compound, symmetry, system, method, remark, result, measured
ordered Mg2Si0.5Ge0.5, R-3m, +0.8% (0001) biaxial strain, PBE+D3, doubtful: the gap is so narrow that the bands may be crossed or inverted, theoretical direct band gap 0.851 eV, -
Tm2NiSi3, P6/mmm, -, GGA-PBE, -, average volume per atom 18 Å³ per atom, -
marcasite-type RuP2, Pnnm, -, GGA-PBE, -, crystal density 6.133 g/cm3; mean nearest-neighbor separation 2.287 Å; length of lattice vector a 5.141 Å; b lattice parameter 5.922 Å; lattice parameter c 2.900 Å; ⟨d⟩ from the P site to its 4 NNs 2.344 Å, "density = 6.261 g/cm³ (x-ray), a = 5.117, b = 5.891, c = 2.871 Å (diffraction, on the paper's own axes)"
YScGa4N6, Cm, +1.6% (100) biaxial strain, B3LYP, -, theoretical direct band gap 4.332 eV, -
Sn2CGe, R3m, -, GGA-PBEsol, -, average volume per atom 22 Å³ per atom, -
Sr2TiMoO6, I4/m, -3% axial strain in the [100] direction, CHGNet 0.3.0 (machine-learned potential), -, strain-induced change in total energy 3.796 meV atom⁻¹; uniaxial stress (tension positive) -3.465 GPa, -
Ta3Nb4Ru7, P4mm, -, PET-OMat-S (machine-learned potential), -, lowest ω_opt(Γ) (< 0 if imaginary) 28.26 1/cm, -
VCl3, -, "two-dimensional structure, isotropic in-plane strain of +1.2%", LDA, -, workfunction 6.0 eV, -